First-principles data

| Compound | Space group | Case | measured | Functional | Remark | Result |
|---|---|---|---|---|---|---|
| tetragonal Fe$_3$CrV$_4$ | P4/mmm | - | - | r²SCAN | doubtful | a-axis length 2.945 angstrom; cell length c 11.83 angstrom |
| α-germanium monotelluride | - | Ge-site C, sublattice concentration 1/27 | - | r²SCAN | - | a-axis length 4.162 angstrom; cell length c 11.04 angstrom; average bond length at the dopant site (3 nearest neighbors) 2.301 angstrom; relative change in mean atomic volume -1.120 % |
| FeCo2Pt | P4/mmm | Pd substituting for Co, 1 in 16 | - | GGA-PBEsol | - | a-axis length 3.645 angstrom; cell length c 3.637 angstrom; average bond length at the dopant site (12 nearest neighbors) 2.626 angstrom; relative change in mean atomic volume 1.244 % |
| orthorhombic CaSrCl$_4$ | Cmmm | - | - | HSE | - | a-axis length 9.300 angstrom; lattice constant b 9.333 angstrom; cell length c 4.333 angstrom; density 2.380 g/cm3; mean nearest-neighbor separation 2.784 angstrom; mean Ca–neighbor distance (6 nearest neighbors) 2.774 angstrom |
| LiZrPdAl | F-43m | Na substituting for Li, 1 in 8 | - | r²SCAN | - | a-axis length 6.364 angstrom; average bond length at the dopant site (8 nearest neighbors) 2.808 angstrom; relative change in mean atomic volume 1.177 % |
| TaMoSe2Te2 | P3m1 | Sb substituting for Te (site 1 of 4), 1 in 12 | - | rVV10 | - | a-axis length 3.547 angstrom; cell length c 27.14 angstrom; average bond length at the dopant site (3 nearest neighbors) 2.824 angstrom; relative change in mean atomic volume -0.175 % |
| Hf4AuS8 | F-43m | - | - | GGA-PBEsol | - | a-axis length 10.39 angstrom; density 6.919 g/cm3; mean nearest-neighbor separation 2.477 angstrom; minimum nearest-neighbour distance 2.394 angstrom |
| Sc2Pt4AlSi3 | P-4m2 | Sb substituting for Si (8-fold site), 1 in 12 | - | r²SCAN | - | a-axis length 3.936 angstrom; cell length c 10.72 angstrom; average bond length at the dopant site (8 nearest neighbors) 2.745 angstrom; relative change in mean atomic volume 1.462 % |
| orthorhombic CdAg$_2$GeSe$_2$Te$_2$ | Fmm2 | - | - | r²SCAN | - | a-axis length 8.564 angstrom; lattice constant b 8.829 angstrom; cell length c 12.39 angstrom |
| orthorhombic Np$_2$KSe$_6$ | Immm | - | a = 4.038, b = 5.525, c = 21.558 Å (296 K, diffraction, on the paper's own axes) | GGA-PBEsol | - | a-axis length 4.010 angstrom; lattice constant b 5.404 angstrom; cell length c 21.40 angstrom |
| Nb2V2B3 | C2/m | - | - | r²SCAN | - | a-axis length 10.56 angstrom; lattice constant b 3.180 angstrom; cell length c 5.281 angstrom; density 6.181 g/cm3; mean nearest-neighbor separation 2.132 angstrom; angle between the a and c axes of the conventional cell 104.0 degrees |
| orthorhombic Co$_2$Te$_2$ClBr | Pmm2 | - | - | r²SCAN+rVV10 | - | a-axis length 3.563 angstrom; lattice constant b 5.127 angstrom; cell length c 7.285 angstrom; density 6.095 g/cm3; mean nearest-neighbor separation 2.410 angstrom; average layer spacing d$_{avg}$ 7.285 angstrom |
| cubic AlHfSr$_2$O$_6$ | Fm$\bar{3}$m | Sr-site Ca, sublattice concentration 1/8 | - | r²SCAN | - | a-axis length 7.891 angstrom; average bond length at the dopant site (12 nearest neighbors) 2.770 angstrom; relative change in mean atomic volume -0.536 % |
| trigonal Al$_3$Mn$_8$Hf | P3m1 | - | - | r²SCAN | doubtful | a-axis length 4.962 angstrom; cell length c 7.842 angstrom |
| monoclinic Al$_3$In$_4$As$_4$Sb$_3$ | Cm | - | - | r²SCAN | - | a-axis length 7.497 angstrom; lattice constant b 4.323 angstrom; cell length c 25.02 angstrom |
| tetragonal SnMg$_7$ | I4/mmm | Sn-site In, sublattice concentration 1/9 | - | r²SCAN | - | a-axis length 4.459 angstrom; cell length c 18.11 angstrom; average bond length at the dopant site (12 nearest neighbors) 3.142 angstrom; relative change in mean atomic volume -0.107 % |